TaPt₂ (Cmcm), sheared by +3% between the [001] and [100] axes by DFT-r2SCAN => N(E) within ~0.2 eV of EF 0.356 states/eV per atom, E_strain 4.367 meV atom⁻¹, σ_shear 2.963 GPa
VPd₃Se₄ (P-43m) by DFT-PBEsol => lowest zone-center optical phonon frequency (negative if imaginary) 32.26 cm-1
Cd₂Zn₃S₃Te₂ (Cm) by PET-OMat-S (machine-learned potential) => formation energy -0.6 eV/atom
vacancy-ordered double perovskite cesium zirconium bromide by rVV10 (remark: doubtful) => hole effective mass (harmonic mean over directions) 1.142 mₑ
SnSiGe₂ (P-4m2) by DFT-r2SCAN => lattice constant a 4.111 Å, unit-cell edge length c 5.856 Å, mass density 4.900 g/cm³, avg. NN distance rNN 2.485 Å, distance from germanium to the closest atom in its first coordination shell 2.444 Å, distance from Ge to its farthest first-shell neighbor 2.609 Å
BaSrMg4In2Ga2 (Amm2) by r2SCAN+rVV10+SOC => N(E) within ~0.2 eV of EF 0.482 states/eV per atom
A15 V₃Sn by PET-OMat-S (machine-learned potential) => cell volume per atom 15 Å3/atom; vs measured: volume 14.99 Å³/atom (diffraction)
MgIrZn₂ (I-4m2) by r2SCAN-L => N(E) within ~0.2 eV of EF 0.363 states/eV per atom, ⟨vF⟩ 6.544 10⁵ m/s
TiTaNiAu (P4mm) by SevenNet-l3i5 (machine-learned potential) => formation energy -0.3 eV/atom
rock-salt titanium monocarbide, uniaxially strained by +0.5% along [110] by DFT-r2SCAN => N(E) within ~0.2 eV of EF 0.128 states/eV per atom, E_strain 0.335 meV atom⁻¹, σ_uniaxial (tensile > 0) 2.190 GPa
Rb₂PtF₄Cl₂ (I4/mmm) by DFT (LDA) => formation energy -2.0 eV/atom
Mg₂Ga (P4/nmm), at the lattice parameters of Mg₂Si by LAK => N(E) within ~0.2 eV of EF 0.332 states/eV per atom
Al₅Ga₃O₁₂ (P1) by DFT-PBEsol (remark: doubtful: the cell isn't fully relaxed) => mean electronic dielectric constant ε∞ 3.898, directionally averaged long-wavelength refractive index 1.974
B19 TiAu martensite, ε_biax = +1% in the (001) plane by DFT (LDA) => net magnetic moment μ 0.2 μ_B/atom
Cd₃Zn₃S₂Se₄ (P3m1) by MS-B86bl => cell volume per atom 25 Å3/atom
GaAl3P2As2 (Amm2), at 2 GPa by GLLB-SC => theoretical minimum direct band gap 2.382 eV
CaRuIrSi₂ (I-4m2) by DFT-HSE06 => cell volume per atom 17 Å3/atom
LaNiCuGa (R3m), uniaxially strained by -1.5% along [1-100] by MACE-MPA-0 (machine-learned potential) => lowest zone-center optical phonon frequency (negative if imaginary) 71.23 cm-1
Ge7C (Cm), on the lattice of Si7C by DFT-HSE06 => N(E) within ~0.2 eV of EF 0.064 states/eV per atom
Pd2SO (Fmmm) by DFT-r2SCAN => cell volume per atom 15 Å3/atom
MoPd₃Se₈ (R-3) by SevenNet-l3i5 (machine-learned potential) => formation energy -0.3 eV/atom
Sr2BN2Br (R-3m) by DFT-PBEsol => formation energy -1.5 eV/atom
Ba₂CuAuO₄ (C2/m) by CAM-B3LYP => theoretical bandgap energy 5.8 eV
Y₂ScIn₂ (Immm) by DFT-PBEsol => resistivity ρ at 300 K 70 μΩ cm